Calculated properties

Q: What does DFT-HSE06 give for Al2SiO5 in Cmcm (in the Al2TiO5 lattice)?
A: The theoretical smallest direct gap is 6.407 eV.
In experiments on unstrained Al2SiO5 (Pnma), the band gap is 9.1 eV (single crystal, XPS valence edge plus core-level electron energy loss onset).

Task: estimate the MACE-MPA-0 (machine-learned potential) result for In5P2AsBi2 in R3m.
Answer: shear modulus (VRH average) 13.83 GPa, Young's modulus (Voigt–Reuss–Hill average) 37.75 GPa, C11 64.49 GPa, C12 34.72 GPa, C13 35.14 GPa and C33 81.85 GPa

Task: estimate the DFT-PBEsol result for MgHgS2 in Pmc21.
Answer: formation energy from the elements -0.8 eV/atom

Q: What does r2SCAN+SOC give for Sn5Ge4Si3 in P3m1?
A: The atomic volume is 27 Å^3/atom.

Task: estimate the DFT-r2SCAN result for ZrIrCu in Cmcm (at 15 GPa).
Answer: largest Zr–ligand distance in the first coordination shell 3.304 Å and volume change -6.688 %

Task: estimate the r2SCAN+D3(BJ) result for HfW2O8 in P-3m1 (+1.6% biaxial strain in the (0001) plane, other dimensions held).
Answer: theoretical band gap 4.2 eV

Task: estimate the PBE0 result for rock salt aluminum nitride (-1.6% uniaxial deformation along [111]).
Answer: theoretical band gap 6.7 eV
In experiments on unstrained AlN (2H, P63mc), the band gap is 6.2 eV (300 K).

Q: What does DFT-HSE06 give for Ba2MgSeO6 in Fm-3m?
A: The average electron effective mass is 0.35 mₑ.

Q: What does DFT-HSE06 give for Ca2SnO4 in Pbam (+3% biaxial strain in the (001) plane)?
A: The wavenumber of the lowest-lying optical phonon at the Brillouin zone centre (negative if imaginary) is 101.1 1/cm.

Task: estimate the DFT-PBEsol result for NbNiIrPt in Pmmm.
Answer: polycrystalline transverse sound velocity 2.954 km s⁻¹ and Debye temperature ΘD from the average sound velocity 406.3 K

Task: estimate the DFT-r2SCAN result for ScTiPt2 in Pmma (remark: doubtful: it includes the strain energy of another functional's geometry).
Answer: formation energy from the elements -1.1 eV/atom

Q: What does DFT-r2SCAN give for L10 CoPt (-1% uniaxial deformation along [001])?
A: The mean density of states in a window of roughly ±0.2 eV centred on EF is 0.770 states/eV per atom, the mean Fermi speed is 4.501 10⁵ m/s, the spin polarisation in the vicinity of the Fermi level is -62.56 %, the maximum spin magnetic moment on a single atom is 2.155 Bohr magnetons, the E_strain is 0.822 meV per atom and the uniaxial normal stress (compression negative) is -2.188 GPa.
In the lab, CoPt (P4/mmm) shows an ordered moment of 1.7 μB (for Co, on a powder).